DFT-r2SCAN predicts that Zn3CdHgSeTe4 (Pm) has a volume of 30.0 Å³ per atom.

MS-PBEl gives In2Al2SbTe3 (Imm2) (remark: doubtful: it includes the strain energy of another functional's geometry) a formation energy of -0.18 eV per atom.

DFT-PBEsol gives NbTa2N3 (P-6) a density of states within about 0.2 eV of the Fermi level of 0.109 states/eV per atom.

As measured, GeSe (P63mc) has a = 3.73 Å (nanostructure, electron diffraction and STEM). As measured, GeSe (orthorhombic, Pnma) has a density of 5.52 g/cm³. rev-vdW-DF2 predicts that hexagonal GeSe has a lattice constant a of 3.789 Å, a lattice constant c of 15.47 Å, a density of 5.235 g/cm³ and a mean distance to the nearest neighbour of 2.577 Å.

PBEsol+SOC predicts that VBiF6 (R-3) has a theoretical band gap of 0.00 eV.

DFT-PBEsol gives ZnHg2Te3 (Immm) a volume of 25.6 Å³ per atom.

rSCAN predicts that Ru4VSc3 (R-3m) has a density of states within about 0.2 eV of the Fermi level of 0.522 states/eV per atom.

DFT-r2SCAN gives AlGaPd2Co2Ti2 (P-4m2) a density of 7.825 g/cm³, a mean distance to the nearest neighbour of 2.617 Å, a lattice constant a of 4.277 Å, a lattice constant c of 6.068 Å and a mean distance from the Ti site to its 8 nearest neighbours of 2.622 Å.

DFT-r2SCAN predicts that GaBiAg2Se4 (C2/m) has a density of states within about 0.2 eV of the Fermi level of 0.133 states/eV per atom.

DFT-PBEsol gives Zn7Pt (Fm-3m) (+1% (110) biaxial strain) (remark: doubtful: the k-mesh, or the interpolation on it, may be too coarse) an energy relative to the unstrained cell of 1.226 meV/atom and a mean in-plane stress, positive in tension of 1.831 GPa.

rMS-RPBEl gives CuCo4Ti3 (R-3m) a volume of 12.3 Å³ per atom.

rev-vdW-DF2 gives Bi3SbSTe5 (R3m) a theoretical band gap of 0.33 eV.